[HSE06] Zn₂NI (Pnma, orthorhombic), Te dopant on an I site, 1/8 substitution: lattice constant a = 6.348 Å, lattice constant b = 6.270 Å, lattice constant c = 8.057 Å, mean distance from the doped site to its nearest neighbour = 2.835 Å, change in volume per atom = -0.077 %
[HSE06] (100)-oriented ZrNi₂Al₅ surface (I4/mmm, tetragonal), 6.0 Å slab: density of states within about 0.2 eV of the Fermi level = 0.276 states/eV per atom
[HSE06] Cd3Hg2Se5 (Imm2): formation energy = -0.57 eV/atom
[HSEsol] (11-20)-oriented Ba₂Pt₆GeAs surface (R-3m, rhombohedral), 10.0 Å slab: theoretical band gap = 0.00 eV
[HISS] Fe3AlGe (R-3m), (10-11) surface, 4.2 Å film: theoretical band gap = 0.00 eV
[PET-OMat-S (machine-learned potential)] (100)-oriented UPtGe surface (Imm2, orthorhombic), 6.5 Å slab: surface energy = 1.33 J/m2
[LDA] (11-20)-oriented YAgAl₄Ge₂ surface (R-3m, rhombohedral), 10.5 Å slab: density of states within about 0.2 eV of the Fermi level = 0.385 states/eV per atom
[vdW-DF-cx] BaIr₂Sn₂ (Cmme, orthorhombic), Al dopant on a Sn site (4-fold site), 1/12 substitution: density of states within about 0.4 eV of the Fermi level = 0.575 states/eV per atom
[PBEsol] (0001)-oriented ilmenite ZnSnO₃ surface, 9.4 Å slab: electron affinity = 4.90 eV
[GAM] (11-20)-oriented PtAu₂ surface (P-3m1, trigonal), 4.3 Å slab: work function = 4.90 eV
[PET-MAD-S 1.6 (machine-learned potential)] HfZr₃WC₅ (R3m, rhombohedral), neutral Zr vacancy (site 1 of 3), 30-atom cell, chemical potentials of the pure elements: formation energy = 8.89 eV
[AM05] (010)-oriented CoNiGe₂ surface (Pmn2₁, orthorhombic), 15.9 Å slab: density of states within about 0.2 eV of the Fermi level = 0.647 states/eV per atom
[LDA] V₃Ag₂SbS₆ (P-62m, hexagonal), neutral vanadium vacancy, 36-atom supercell: density of states within about 0.4 eV of the Fermi level = 0.530 states/eV per atom
[EAM (force field)] Ti5Pt3 (Cmmm): shear modulus (Hill average) = 30.89 GPa, Young's modulus (Hill average) = 86.13 GPa, highest zone-centre vibration of the computed cell = 294.3 cm⁻¹, Poisson's ratio (Hill average) = 0.394, longitudinal speed of sound in a polycrystal = 4.127 km/s, transverse speed of sound in a polycrystal = 1.724 km/s
[WC] Cd₃Zn₂S₃Te₂ (Cm, monoclinic), Al dopant on a Cd site (site 2 of 3), 1/9 substitution (remark: doubtful: it includes the strain energy of another functional's geometry): substitution energy = 0.29 eV
[HISS] wurtz-stannite AgCd₂GaS₄, Te dopant on a S site (site 3 of 3), 1/16 substitution: theoretical widest gap near the Fermi level = 2.524 eV, theoretical gap between filled and empty levels = 2.524 eV; vs lab value: undoped AgCd2GaS4 (Pmn21): band gap = 2.28 eV (single crystal, 297 K, optical absorption edge)